With SevenNet-l3i5 (machine-learned potential), we obtain for TiMn2 (P63/mmc) a V/N of 13 Å^3/atom. Experiment gives TiMn2 (P63/mmc) a volume of 13.38 Å³/atom (diffraction).